cesium hydrosulfide (CsHS) in P21/m, monoclinic, +1% biaxial strain in the (010) plane / PET-OMAD-S (machine-learned potential) / atomic volume 29.7 A^3/atom
Si3GeO8 in P1, triclinic / r²SCAN / atomic volume 16.1 A^3/atom
CaGaAlSe2S2 in P21, monoclinic, +0.8% biaxial strain in the (010) plane / LDA / atomic volume 23.7 A^3/atom
Rb2CaBrClI2 in Immm, orthorhombic / rev-vdW-DF2 / atomic volume 39.9 A^3/atom
SnGe3O8 in Cmmm, orthorhombic / GGA-PBEsol / atomic volume 10.1 A^3/atom
Li2CaCl2Br2 in Cmmm / PET-MAD-S 1.6 (machine-learned potential) / atomic volume 23.9 A^3/atom
wurtzite magnesium selenide, +1.5% uniaxial strain along [1-100] / r²SCAN / atomic volume 26.3 A^3/atom
Ge5Si3C2 in R3m / PET-MAD-S 1.6 (machine-learned potential) / atomic volume 17.3 A^3/atom
SrPtGe3 in I4mm, tetragonal, +1.2% uniaxial strain along [001] / WC / atomic volume 20.5 A^3/atom
Zn2GaPN4 in I-4, +3% biaxial strain in the (001) plane / optPBE-vdW / atomic volume 11.3 A^3/atom
B5PAsSb3 in R3m, rhombohedral, +1.5% biaxial strain in the (10-10) plane / GGA-PBEsol / atomic volume 16.1 A^3/atom
KLiTe in P4/nmm, tetragonal / r²SCAN / atomic volume 30.0 A^3/atom; vs expt.: volume = 30.12 Å³/atom (diffraction)
YNiP in P63/mmc / GGA-PBEsol / atomic volume 16.4 A^3/atom
In3AlSb2Te6 in C2/m / HSEsol / atomic volume 29.8 A^3/atom
HfTi2N2 in Immm, orthorhombic / PET-OMat-S (machine-learned potential) / atomic volume 12.5 A^3/atom
MgCd6Se5Te2 in R3m, rhombohedral / GGA-PBEsol / atomic volume 29.6 A^3/atom